r2SCAN gives scandium gallium nitride (Sc$_{2}$GaN$_{3}$) [I4/mmm] (-3.6% uniaxial strain along [001]) an energy relative to the unstrained cell of 14.80 meV/atom and a uniaxial stress, positive in tension of -12.49 GPa.
PET-OMat-S+D3(BJ) (machine-learned potential) predicts that Mg$_{5}$S$_{3}$SeTe [Imm2] has a bulk modulus of 52 GPa.
PBEsol gives RhPtCo3Al10 [Pm] a density of states within about 0.4 eV of the Fermi level of 0.427 states/eV per atom.
PBE predicts that a 2D form of ordered W$_{0.5}$Mo$_{0.5}$Se$_{2}$ (-2% biaxial strain in its plane) has an ionization energy of 5.13 eV.
HSEsol predicts that lanthanum lutetium oxide [P3m1] has a computed band gap of 5.30 eV. In experiments on LaLuO3 (perovskite, Pnma), the optical gap is 5.6 eV.
PBEsol gives Ni2GeSi [P21] a density of states within about 0.2 eV of the Fermi level of 0.390 states/eV per atom.
LDA gives tantalum vanadium selenide (TaVSe$_{5}$) [I4mm] (at 4 GPa) a density of states within about 0.2 eV of the Fermi level of 0.622 states/eV per atom.
PBEsol predicts that In$_{2}$PI [P$\bar{6}$m2] has a hole mass (harmonic mean over directions) of 0.670 m_e.
PBEsol predicts that Se [C2/m] (at 3 GPa) (remark: doubtful: the k-mesh, or the interpolation on it, may be too coarse) has a density of states within about 0.2 eV of the Fermi level of 0.141 states/eV per atom.
HSEsol predicts that potassium iodide [Pm$\bar{3}$m] has a computed band gap of 4.09 eV. Experimentally, KI (rocksalt, Fm-3m) has a band gap of 6.2 eV.
PBE gives indium gallium aluminum selenide (In$_{2}$GaAlSe$_{6}$) [R3] (-1.5% uniaxial strain along [11-20]) an energy relative to the unstrained cell of 1.121 meV/atom and a uniaxial stress, positive in tension of -0.966 GPa.
SevenNet-l3i5 (machine-learned potential) predicts that barium silver antimonide (Ba$_{2}$AgSb) [Fm$\bar{3}$m] has a lowest optical phonon at the zone centre (negative if imaginary) of 55.28 cm⁻¹.
PBE gives tantalum manganese iron carbide (Ta$_{3}$Mn$_{2}$FeC) [Fd$\bar{3}$m] a largest spin moment on one atom of 1.470 μB.
PBE predicts that strontium nitride iodide [R$\bar{3}$m] (on the lattice of Ba2NI) (remark: without LO-TO splitting) has a top optical phonon of 293 cm-1.
PBE+U gives strontium titanium ruthenium oxide (Sr$_{2}$TiRuO$_{6}$) [I4/m] (+1% biaxial strain in the (100) plane, other dimensions held) a density of states within about 0.2 eV of the Fermi level of 0.602 states/eV per atom.
PBEsol predicts that cesium silver cobalt fluoride (Cs$_{2}$AgCoF$_{6}$) [Fm$\bar{3}$m] has an energy of formation of -2.05 eV/atom.
r2SCAN predicts that ordered Si$_{0.125}$Ge$_{0.875}$ [P3m1] (-4.5% uniaxial strain along [0001]) has a volume of 21.7 Å³/atom.
PBE gives Cr$_{2}$CoPd intermetallic [P4/mmm] (remark: doubtful) a density of states within about 0.2 eV of the Fermi level of 1.199 states/eV per atom and a mean Fermi velocity of 2.345 10⁵ m/s.
r2SCAN predicts that rutile titanium(IV) oxide (-0.5% biaxial strain in the (001) plane) (remark: without LO-TO splitting) has a top optical phonon of 821 cm-1. In the lab, unstrained TiO2 (rutile, P42/mnm) shows a highest zone-centre phonon of 826 cm⁻¹ (single crystal, B2g mode).
r2SCAN predicts that TiVO4 [I-4m2] (started as Imm2) has a net moment of 0.17 μB/atom.
PET-OMat-S (machine-learned potential) predicts that RuNiAl2 [Cmmm] has a volume of 12.8 Å³/atom.
MACE-MPA-0 (machine-learned potential) gives anhydrous beryllium sulfate [I$\bar{4}$] (-2% uniaxial strain along [110]) an energy relative to the unstrained cell of 0.764 meV/atom and a uniaxial stress, positive in tension of -0.953 GPa.
LDA predicts that a 2D form of PtAsF (+0.75% uniaxial strain in its plane, at right angles to a shortest lattice vector) has a lowest optical phonon at the zone centre (negative if imaginary) of 184.3 cm⁻¹.
r2SCAN+rVV10 predicts that orthorhombic silicon(IV) selenide (+1.5% biaxial strain in the (001) plane) has a hole mass (harmonic mean over directions) of 1.378 m_e, an energy relative to the unstrained cell of 0.603 meV/atom and a mean in-plane stress, positive in tension of 0.339 GPa.